First-principles data

[DFT-PBE] La2HfO5 (No. 15): E_f = -3.44 eV atom⁻¹
[DFT-r2SCAN] Ta2MoRh (No. 225): E_f = -0.34 eV atom⁻¹
[r²SCAN+rVV10] ordered K0.5Li0.5NbO3 (No. 147): E_f = -2.75 eV atom⁻¹
[r²SCAN+rVV10] ordered Cs0.5Li0.5Cl (No. 129): E_f = -2.23 eV atom⁻¹
[DFT-r2SCAN] TlCrBrCl2 (No. 63): E_f = -1.23 eV atom⁻¹
[DFT-r2SCAN] LiBeF3 (R-3c): E_f = -3.30 eV atom⁻¹; vs observed: LiBeF3 (phase not stated): formation enthalpy -1632.6 kJ/mol
[DFT-r2SCAN] orthorhombic Ba2YCu3O7: E_f = -2.06 eV atom⁻¹; vs observed: formation enthalpy -2.12 eV/atom (solution calorimetry)
[DFT-r2SCAN] BaSb2 (P21/m): E_f = -0.90 eV atom⁻¹